Within r2SCAN meta-GGA, tetragonal CrFeRh14 (P4/mmm) is found to have a volume of 13.6 Å³/atom.

monoclinic Hf2TiNi4As4 (Pm) was studied in r2SCAN meta-GGA, where its volume equals 15.4 Å³/atom.

Within r2SCAN meta-GGA, hexagonal FeZn15 (P-6m2) is found to have a volume of 13.8 Å³/atom.

monoclinic PdPtAu (C2/m) was studied in r2SCAN meta-GGA, where its volume equals 15.9 Å³/atom.

Measurements on PtTe2 (P-3m1) find a volume of 24.43 Å³/atom (diffraction). Within r2SCAN+rVV10, hexagonal PtTe2 (P63mc) is found to have a volume of 26.4 Å³/atom.

orthorhombic Sr3Ag4Ga4 (Immm) was studied in r2SCAN meta-GGA, where its volume equals 24.3 Å³/atom.

tetragonal TiTa2Nb5 (I4/mmm) was studied in r2SCAN meta-GGA, where its volume equals 17.9 Å³/atom.

Within r2SCAN meta-GGA, monoclinic Pt5Ag7 (Pm) is found to have a volume of 16.3 Å³/atom.

TiV4Al (Cmmm) was studied in r2SCAN meta-GGA, where its volume equals 14.8 Å³/atom.

RuIr (Pmmn) was studied in r2SCAN meta-GGA, where its volume equals 13.8 Å³/atom.

Within r2SCAN meta-GGA, tetragonal La2Pt4AgSn3 (P-4m2) is found to have a volume of 22.4 Å³/atom.

monoclinic Ag2SbTeS4 (C2/c) was studied in r2SCAN meta-GGA, where its volume equals 21.8 Å³/atom.

Within r2SCAN+rVV10, Al(NH3)3Cl3 (P-1) is found to have a volume of 10.7 Å³/atom.

Within r2SCAN+U, tetragonal Mn2VO6 (P42/mnm) is found to have a volume of 9.5 Å³/atom.

YAu2Zn3 (C2/m) was studied in r2SCAN meta-GGA, where its volume equals 18.2 Å³/atom.

rhombohedral Ba4SrIn2 (R-3m) was studied in r2SCAN meta-GGA, where its volume equals 45.2 Å³/atom.

As measured, CaMn2Ge2 (I4/mmm) has a volume of 18.92 Å³/atom (diffraction). CaMn2Ge2 (I4/mmm) was studied in r2SCAN meta-GGA, where its volume equals 18.9 Å³/atom.

Within r2SCAN+U+rVV10, monoclinic BiCrI6 (C2) is found to have a volume of 39.2 Å³/atom.

Within r2SCAN meta-GGA, orthorhombic Pt2AgB (Cmcm) is found to have a volume of 13.8 Å³/atom.

orthorhombic ZnMnO(AsO4) (Pnma) was studied in r2SCAN+U, where its volume equals 12.7 Å³/atom.

WPt6Au (P4/mmm) was studied in r2SCAN meta-GGA, where its volume equals 15.5 Å³/atom.

orthorhombic Y2Ru2Ir3B4 (Fmmm) was studied in r2SCAN meta-GGA, where its volume equals 13.7 Å³/atom.

As measured, Li2MnSiO4 (Pmn21) has a volume of 10.52 Å³/atom (295 K, diffraction). Within r2SCAN+U, orthorhombic Li2MnSiO4 (Pnma) is found to have a volume of 10.6 Å³/atom.

In experiments on C4H12GaNO (P21/c), the volume is 9.16 Å³/atom (153 K, diffraction). Within r2SCAN+rVV10, monoclinic C4H12GaNO (P21/c) is found to have a volume of 8.6 Å³/atom.